Simulation summary

Formula	Symmetry	Method	Volume [Å³/atom]	measured
LiCrPBr	P3m1	SevenNet-l3i5 (machine-learned potential)	18.7	-
bismuth selenochloride	Pnma	MACE-MPA-0 (machine-learned potential)	33.2	-
L12 Ag$_3$Au	-	EAM (force field)	16.8	-
SrPbHf2Si6O18	P312	r2SCAN	13.6	-
CoRuSi$_4$	P4/mmm	PBEsol	13.6	-
HfNi2Si2	I4/mmm	PBE	13.6	-
CsRbSe	P4/nmm	PET-OMAD-S+D3(BJ) (machine-learned potential)	41.9	-
aluminum arsenide	C2/m	PBEsol	23.8	AlAs (F-43m): volume = 22.67 Å³/atom (diffraction)
Bi2Nb2TeSe7	#6	LDA	26.1	-
ordered Sn$_{0.125}$Si$_{0.375}$Ge$_{0.5}$	P$\bar{4}$3m	PW91	24.3	-
CaMgNi$_4$O$_8$	I$\bar{4}$	PBE	10.9	-
ZrSc$_3$B$_2$C$_4$	Amm2	PBEsol	11.6	-
Sn$_3$Si$_2$CGe$_4$	Imm2	PET-OMAD-S (machine-learned potential)	22.2	-
PtNiCu$_2$	C2/m	EAM (force field)	11.7	-
A15 Nb$_3$Bi	-	PBE	19.4	-
NaNb$_2$O$_5$	Cmmm	PBEsol	12.1	-
LiMg$_2$	R32	PBE	21.7	-
theta-alumina	C2/m	PBE	9.7	volume = 9.37 Å³/atom (diffraction)
Sn$_3$S$_2$Se$_4$	Cm	PBE+D3(BJ)	24.5	-
KAgNa$_2$Ti$_2$O$_6$	C2	PBEsol	13.8	-
GeBi$_2$Te$_4$	R3m	LDA	31.3	GeBi2Te4 (R-3m): volume = 29.61 Å³/atom (diffraction)
AgBiOCl2	Cmcm	r2SCAN+D3(BJ)	20.9	-
epsilon-gallium telluride	-	PBE+D3(BJ)	29.8	GaTe (C2/m): volume = 29.94 Å³/atom (diffraction)
Ru$_3$Rh$_4$	C2/m	PET-OMAD-S (machine-learned potential)	13.4	-